Simulation summary

compound & symmetry & system & method & theoretical band-gap energy [eV] & experimental value \\
\hline
ordered HgBeS$_{0.5}$Se$_{1.5}$ & P3m1 & keeping the Cd$_2$Be$_2$SSe$_3$ lattice & B3LYP & 1.36 & - \\
ordered Ga$_{0.25}$Al$_{0.75}$N & C2/m & under biaxial strain of -1% in the (001) plane & M08-SO & 7.90 & Ga0.25Al0.75N (alloy, wurtzite, P63mc): band gap = 5.25 eV (film, 300 K, deep-UV photoluminescence) \\
Ag$_2$CuO & C2/m & - & r²SCAN & 0.00 & - \\
ZrMo2N3 & P4/mmm & - & HSE & 0.00 & - \\